DFT results

Q: What does PET-OMat-S (machine-learned potential) give for In6ScCa (P4/mmm)?
A: The softest optical mode frequency at q = 0 (negative if unstable) is 59.36 cm-1.

Q: What does r2SCAN+D3(BJ)-ATM+SOC give for Al3Au4La (P4/mmm) (remark: doubtful: it includes the strain energy of another functional's geometry)?
A: The formation energy from the elements is -0.60 eV atom⁻¹.

Task: estimate the WC result for Ni2WSi2 (I4/mmm).
Answer: formation energy from the elements -0.26 eV atom⁻¹

Q: What does HSE06+D3(BJ) give for C3H6S (P21/c) (at 3 GPa)?
A: The atomic volume is 8.3 Å3/atom.

Q: What does DFT-PBEsol give for Al2Mo2C (P63/mmc)?
A: The DOS near EF (about ±0.2 eV) is 0.389 states/eV per atom.

Q: What does DFT (r2SCAN) give for MnNa2RbO4 (I-4)?
A: The maximum spin magnetic moment on a single atom is 1.696 Bohr magnetons.

Task: estimate the SevenNet-l3i5 (machine-learned potential) result for AuNaSr2O4 (P4/mmm).
Answer: bulk modulus 72 GPa

Task: estimate the vdW-DF2 result for GaSF (P3m1) (at 2 GPa).
Answer: electron effective mass m* 0.28 m_e

Q: What does PBEsol+SOC give for CrCa2O3Br (P4/nmm) (remark: not the ground state)?
A: The electron effective mass m* is 0.64 m_e.

Q: What does DFT (r2SCAN) give for V2Ti2C3 (R3m)?
A: The mass per unit volume is 5.210 g/cc, the mean nearest-neighbour (NN) spacing is 2.052 angstrom, the a is 3.009 angstrom, the c-axis lattice parameter is 28.48 angstrom and the mean radius of the first coordination shell around the titanium site is 2.145 angstrom.

Task: estimate the r2SCAN+rVV10 result for CdMg2GeS4 (Cm).
Answer: atomic volume 18.8 Å3/atom

Task: estimate the BEEF-vdW result for SiGe (P3m1).
Answer: atomic volume 22.0 Å3/atom

Task: estimate the hybrid DFT (HSE06) result for Fe12NiPd3 (Pm-3m).
Answer: theoretical bandgap energy 0.00 eV

Q: What does MEAM (force field) give for Cu9Ni (Cm) (-2% axial strain in the [001] direction)?
A: The energy relative to the unstrained structure is 1.792 meV atom⁻¹ and the uniaxial stress σ (positive in tension) is -2.428 GPa.

Task: estimate the DFT-PBEsol result for Al8Pt3Pd3 (P2/m).
Answer: DOS near EF (about ±0.4 eV) 0.269 states/eV per atom

Task: estimate the HSE06+BSE result for Sn2SeSO10 (C2) (at 3 GPa).
Answer: Eb (lowest direct exciton) 0.908 eV and index of refraction at 589 nm (excitons included) 1.823

Q: What does r2SCAN-L give for Pt8TaZr (Cmmm) (remark: doubtful: it includes the strain energy of another functional's geometry)?
A: The formation energy from the elements is -0.35 eV atom⁻¹.

Q: What does EAM (force field) give for W13Cu3 (Amm2)?
A: The bulk modulus is 242 GPa.

Task: estimate the hybrid DFT (HSE06) result for Y4CaSrO8 (F-43m).
Answer: VRH Poisson's ratio 0.324, longitudinal acoustic velocity (polycrystalline average) 6.364 km/s, polycrystalline transverse sound velocity 3.246 km/s and Debye temperature from elastic constants 428.1 K

Q: What does hybrid DFT (HSE06) give for CdGe4Se5 (I4/mmm)?
A: The atomic volume is 22.4 Å3/atom.

Task: estimate the DFT (r2SCAN) result for In2ZnAg (R-3m) ((0001) biaxial strain, ε = +1.2%).
Answer: DOS near EF (about ±0.2 eV) 0.315 states/eV per atom, energy relative to the unstrained structure 1.345 meV atom⁻¹ and avg. in-plane stress (+ = tension) 0.779 GPa

Task: estimate the hybrid DFT (HSE06) result for ZrNbGe (P4/nmm).
Answer: DOS near EF (about ±0.2 eV) 0.331 states/eV per atom

Task: estimate the PET-OMat-S (machine-learned potential) result for Fe4ZnGa3 (R-3m) (remark: without LO-TO splitting).
Answer: highest-frequency Γ mode without LO–TO splitting 268 cm-1

Q: What does revM11 give for NaCs2SbO4 (I-4) (at 1.5 GPa)?
A: The theoretical minimum direct band gap is 9.891 eV.

Q: What does HISS+SOC give for GaAsS4 (I-4)?
A: The bulk modulus is 23 GPa.

Task: estimate the r2SCAN-L result for RhNaS2 (P-3m1).
Answer: atomic volume 17.8 Å3/atom

Q: What does DFT (r2SCAN) give for MnLi2TeO6 (R3) (UUD spin structure)?
A: The magnetic moment is 0.10 μB/atom.

Task: estimate the DFT-PBEsol result for GaBa2Se (Cmcm) (sheared by +3% between the [100] and [001] axes).
Answer: theoretical bandgap energy 0.00 eV

Task: estimate the BLYP result for Te (P3121) (+1.2% uniaxial strain along [0001]).
Answer: atomic volume 41.7 Å3/atom
Experimentally, unstrained Te (P3221) has a volume of 33.77 Å³/atom (diffraction).

Q: What does hybrid DFT (HSE06) give for Cs2PbTe2 (Ibam) (+1.2% biaxial strain in the (001) plane)?
A: The a is 8.562 angstrom, the b is 15.81 angstrom, the c-axis lattice parameter is 7.801 angstrom, the mass per unit volume is 4.580 g/cc, the mean nearest-neighbour (NN) spacing is 3.463 angstrom and the minimum distance from Te to its nearest neighbors is 3.159 angstrom.

Q: What does MACE-MPA-0 (machine-learned potential) give for AlIrMnNb (F-43m) (remark: without LO-TO splitting)?
A: The highest-frequency Γ mode without LO–TO splitting is 287 cm-1.

Q: What does hybrid DFT (HSE06) give for GaZnMn4N2 (P-6m2)?
A: The theoretical bandgap energy is 0.00 eV.